First-principles data

P$_{2}$Se$_{5}$ (diphosphorus pentaselenide) in Fdd2, orthorhombic / PET-OMat-S+D3(BJ) (machine-learned potential) / volume: 32.6 Å³/atom; vs lab value: P2Se5 (P21/c): volume 26.97 Å³/atom (295 K, diffraction)
B1 aluminium arsenide / vdW-DF3-opt1 / volume: 18.4 Å³/atom; vs lab value: AlAs (F-43m): volume 22.67 Å³/atom (diffraction)
CaCdBr$_{2}$ in R$\bar{3}$m, rhombohedral / DFT-HSE06 / volume: 46.5 Å³/atom
Ba$_{2}$LaZrO$_{6}$ in C2/m, monoclinic, -1.6% uniaxial strain along [010] / DFT-PBEsol / volume: 16.3 Å³/atom